Calculated properties

Na3N in P6/mmm, +2.25% shear strain between [0001] and [1-100]; PBEsol; mean NN distance 2.458 Å; shortest center-to-vertex distance in the N coordination polyhedron 2.359 Å; largest N–ligand distance in the first coordination shell 2.557 Å
Ba2CoMoO6 in Fm-3m, -2% biaxial strain in the (001) plane; SevenNet-l3i5 (machine-learned potential); energy difference ΔE with respect to the unstrained lattice 0.582 meV atom⁻¹; average of the two in-plane principal stresses (tension taken as positive) -1.589 GPa
GeSi2O6 in C2, -2% biaxial strain in the (001) plane; PBEsol; unit-cell edge length a 8.494 Å; lattice parameter b 4.832 Å; c-axis length 5.550 Å; ρ_calc 3.277 g/cm³; mean NN distance 1.638 Å; shortest center-to-vertex distance in the Ge coordination polyhedron 1.739 Å
PtLi3 in Fm-3m, #225; LDA (VWN); density of states within about 0.2 eV of the Fermi energy 0.309 states/eV per atom; Fermi-surface average of vF 6.532 10⁵ m/s
TiZrSi2 in Pmn2_1, #31, -2% strain applied along the [001] axis; PBEsol; density of states within about 0.2 eV of the Fermi energy 0.280 states/eV per atom; energy difference ΔE with respect to the unstrained lattice 6.030 meV atom⁻¹; uniaxial stress σ (positive in tension) -5.793 GPa
Ca2SbPSe6 in Fm-3m, #225; r2SCAN; calculated electronic band gap 0.00 eV
Bi3Ni4Sb in P-3m1, #164, ordered P-3m1 structure with 50% unlike-atom pairs; r2SCAN (remark: doubtful: it includes the strain energy of another functional's geometry); formation energy -0.05 eV/atom
WTaSe2Te2 in P-6m2; r2SCAN; density of states within about 0.2 eV of the Fermi energy 0.488 states/eV per atom
Ti2PbSrO6 in I-42m, #121, keeping the SrCaTi2O6 lattice; mBJ; calculated min. direct gap 2.551 eV
TlSbPBr in R3m, #160, (0001) biaxial strain, ε = +1.6%; r2SCAN; density of states within about 0.2 eV of the Fermi energy 0.074 states/eV per atom
GaAlSc4N6 in P4/nmm, #129, (100) biaxial strain, ε = -0.75%; PET-OMAD-S (machine-learned potential); V/N 10.4 Å³ per atom
NiPt2RuGe4 in Pm, #6, -4.5% strain applied along the [010] axis; PBE; V/N 15.8 Å³ per atom
BAlPSb in R3m, #160, pressure: 4 GPa; PBE; V/N 17.5 Å³ per atom
PdPtGeSi in Pm, #6, (010) biaxial strain, ε = +1%; PBEsol; density of states within about 0.2 eV of the Fermi energy 0.257 states/eV per atom; energy difference ΔE with respect to the unstrained lattice 1.945 meV atom⁻¹; average of the two in-plane principal stresses (tension taken as positive) 1.659 GPa
Au2LiCsCl6 in I-4m2, #119; PBE; hole effective mass (harmonic mean over directions) 0.186 m_0
nitratine (sodium nitrate) in R-3c, #167, +1% strain applied along the [11-20] axis; PBE; V/N 13.2 Å³ per atom; vs lab value: unstrained NaNO3 (R-3c): volume 12.50 Å³/atom (diffraction)